formula	space group	case	functional	remark	result	experiment
Mn6Ga2CN	P4/mmm	uniaxially strained by -2.25% along [001]	PBE	-	near-Fermi-level density of states (DOS, window half-width ≈ 0.2 eV) 0.749 states/eV per atom; spin polarization near the Fermi level -37.66 %; largest on-site spin moment 1.311 Bohr magnetons; total energy per atom referenced to zero strain 7.516 meV atom⁻¹; uniaxial tensile stress (negative in compression) -10.12 GPa	-
ordered InP0.25As0.75	I-42m	-	PET-OMat-S (machine-learned potential)	-	bulk modulus B 50 GPa	-
ordered Ga0.75Al0.25Sb	Amm2	-	PET-MAD-S 1.6 (machine-learned potential)	-	volume 29 A^3/atom	-
ordered ZrGe0.5Si0.5O4	R3m	at 3 GPa	PBE	-	volume strain εV -2.891 %	-
MgLa2O4	I4/mmm	+2.25% [110]/[001] shear strain	LDA	doubtful	directionally averaged hole effective mass (harmonic mean) 1.731 m_e	-
Li8Se3O	Pm-3m	-	r²SCAN	-	volume 15 A^3/atom	-
Lu3Sc5S	P-62m	-	r²SCAN	-	mass density 5.991 g/cc; ⟨dNN⟩ 2.947 angstrom; cell parameter a 8.354 angstrom; unit-cell parameter c 3.585 angstrom; mean S-site bond distance (CN = 11) 3.051 angstrom	-
ordered Hf0.75Ti0.25S2	-	freestanding sheet, under an in-plane biaxial strain of +1%	MACE-MPA-0+D3(BJ) (machine-learned potential)	-	lowest zone-centre optic mode frequency (negative when imaginary) 34.84 cm-1	-
Ga2S3 (digallium trisulfide)	R-3c	-	PBE	-	calculated smallest direct gap 0.715 eV	Ga2S3 (Cc): band gap 3.2 eV
ZnTiO3	R-3c	-	PBEsol	-	calculated smallest direct gap 2.492 eV	ZnTiO3 (R-3): band gap 3.1 eV
wurtzite indium monoantimonide	P6_3mc	(0001) biaxial strain, ε = -1.6%	PBE	-	strain perpendicular to the (0001) plane 0.808 %	-
LiRuIn2	Fm-3m	+1.5% biaxial strain in the (110) plane	PBE	doubtful: the differences between the cells may be largely numerical noise or rounding; without LO-TO splitting	highest optical phonon frequency at Γ 349 cm-1	-
half-Heusler TiPtGe	-	-	GW (G₀W₀@PBE)	-	calculated band-gap energy 1.3 eV	-
AlBN2	R3m	-	MACE-MPA-0 (machine-learned potential)	-	E_form -1.0 eV atom⁻¹	-
Ta3SnS6	P6_3/mcm	(0001) biaxial strain, ε = -2%	revPBE	-	near-Fermi-level density of states (DOS, window half-width ≈ 0.4 eV) 0.272 states/eV per atom	-
layered perovskite Sr2MoO4	I4/mmm	-	HSE06	-	calculated band-gap energy 0.0 eV	band gap 0 eV (a metal, no gap)
Na6SnWO8	P2	-	PBEsol	-	volume 12 A^3/atom	-
RhCoPt2	C2/m	+2% uniaxial strain along [001]	LDA	-	near-Fermi-level density of states (DOS, window half-width ≈ 0.2 eV) 1.566 states/eV per atom; mean Fermi velocity ⟨vF⟩ 2.822 10⁵ m/s; spin polarization near the Fermi level -8.49 %; largest on-site spin moment 1.795 Bohr magnetons	-
ordered InSe0.5S0.5	P3m1	-	HSE06@PBE	-	calculated band-gap energy 1.1 eV	-
w-BN	P63mc	+1.5% biaxial strain in the (0001) plane, other dimensions held	LDA	-	average electron effective mass 0.42 m_e	-
ordered K0.5Rb0.5MnF3	Fm-3m	(001) biaxial strain, ε = +0.75%	PBE	-	volume 16 A^3/atom	-
MgO (magnesium monoxide)	-	freestanding sheet	HSE06	-	electron affinity (EA) 1.7 eV	-
GaVC2	P6_3mc	-	RPBE	-	volume 12 A^3/atom	-
ordered AlP0.5Sb0.5	R3m	-	HSE06@PBE	-	calculated smallest direct gap 0.969 eV	-